Computed values

We ran MS-PBEl on Ti2VSi2 [P4/mbm] and found that its theoretical electronic band gap is 0.00 eV.
When Bi2OS2 (P4/nmm) is measured, the optical gap is 0.99 eV (from a Tauc plot that assumes a direct transition, at an unstated temperature, by diffuse reflectance, on a powder). We ran HSE06+D3 on Bi2OS2 [#129] (+3% (001) biaxial strain) and found that its theoretical electronic band gap is 1.31 eV.
When RuAsSe [#14] is calculated with PBEsol, the theoretical electronic band gap is 0.70 eV.
We ran HSE06 on Ir3Pb2Al intermetallic [#123] (in the unit cell of Ir3Ga2Al) and found that its theoretical electronic band gap is 0.00 eV.
When Hg2Te2Se3S [Cm] (+1.5% biaxial strain in the (001) plane, other dimensions held) is calculated with HSE06+D3(BJ), the theoretical electronic band gap is 0.86 eV.
When WV2N (tungsten vanadium nitride) [#12] is calculated with HSE06, the theoretical electronic band gap is 0.00 eV.
We ran HSE06 on CdZn5Te6 (cadmium zinc telluride) [#115] and found that its theoretical electronic band gap is 2.07 eV.
When Ti3Hf intermetallic [#38] (in the unit cell of Ti3Nb) is calculated with HSE06, the theoretical electronic band gap is 0.00 eV.
When Hf4SbAs3Bi4 [#107] is calculated with revTPSS, the theoretical electronic band gap is 0.00 eV.
We ran LDA on Al2AsSb [#115] (uniaxially strained by -0.5% along [110]) and found that its theoretical electronic band gap is 0.61 eV.
When HfRhPtMg intermetallic [#119] is calculated with vdW-DF3-opt1, the theoretical electronic band gap is 0.00 eV.
When Au3Zn intermetallic [#187] is calculated with HSE12s, the theoretical electronic band gap is 0.00 eV.